Simulation summary

At the GGA-PBEsol level, Ti2NbTe4 (C2/m) (+0.75% biaxial strain in the (001) plane) shows a length of lattice vector a of 14.38 Å, a b lattice parameter of 3.685 Å, a unit cell dimension c of 6.945 Å, a calculated density of 7.139 g/cm³, a ⟨d_NN⟩ of 2.744 Å and a minimum first-shell coordination distance d_min of Nb of 2.756 Å.

At the r2SCAN+D3(BJ) level, SO3 (sulfur(VI) oxide) (#14) (biaxially strained by +2% in the (001) plane) shows a length of lattice vector a of 6.154 Å, a b lattice parameter of 4.117 Å, a unit cell dimension c of 8.798 Å, a calculated density of 2.555 g/cm³, a ⟨d_NN⟩ of 1.458 Å and a minimum first-shell coordination distance d_min of O of 1.401 Å. In the lab, SO3 (P21/c) shows a = 6.2, b = 4.06, c = 9.31 Å (X-ray diffraction, on the paper's own axes). In the lab, unstrained SO3 (asbestos-like form, P21/c) shows a density of 2.42 g/cm³.